Computed values

[DD-RSH-CAM] chalcopyrite As2MgSi: calculated band-gap energy = 1.84 eV [lab value: band gap = 1.83 eV]
[optB88-vdW] S2Se4Zr3 (P3m1) (remark: doubtful: it includes the strain energy of another functional's geometry): formation energy per atom = -1.53 eV atom⁻¹
[GGA-PBEsol] Ta4Pd5Pt (Cmmm): bulk elastic modulus = 224 GPa
[optB86b-vdW] InRuZr2 (P4/mmm) (remark: doubtful): mean Fermi velocity ⟨v_F⟩ = 2.621 10⁵ m/s
[GGA-PBEsol] PS2Se2Tl (P1) (remark: doubtful): electron effective mass = 0.20 m0
[HISS] In3Sc2Sr (P4/mmm), at the lattice parameters of CaSc2In3: density of electronic states g(E) within roughly 0.2 eV on either side of the Fermi level = 0.440 states/eV per atom
[GGA-PBEsol] Au2Ga3Y (P6/mmm), at the lattice parameters of YRh2Ga3: density of electronic states g(E) within roughly 0.2 eV on either side of the Fermi level = 0.272 states/eV per atom, direction-averaged Drude plasma frequency = 5.847 eV, intraband plasma energy for polarisation parallel to the basal plane = 5.998 eV, ħω_p,c = 5.532 eV, orientation-averaged ρλ product = 13.62 10⁻¹⁶ Ω m², ab-plane ρ × λ = 12.56 10⁻¹⁶ Ω m²
[DFT-LDA] GePSb3SiZn2 (P1) (remark: doubtful: the gap is so narrow that the bands may be inverted): hole effective mass (harmonic mean over directions) = 0.118 m0
[LDA (VWN)] Rh6Al2B (Fm-3m): density of electronic states g(E) within roughly 0.2 eV on either side of the Fermi level = 0.740 states/eV per atom
[PET-OMat-S (machine-learned potential)] Cd3HgTe6Zn2 (P3m1), 1.5 GPa: volume = 32.9 Å³/atom
[vdW-DF-cx] Al2AuTi (P4/mmm): formation energy per atom = -0.53 eV atom⁻¹
[HSE] Cd4PdSr (F-43m): density of electronic states g(E) within roughly 0.2 eV on either side of the Fermi level = 0.074 states/eV per atom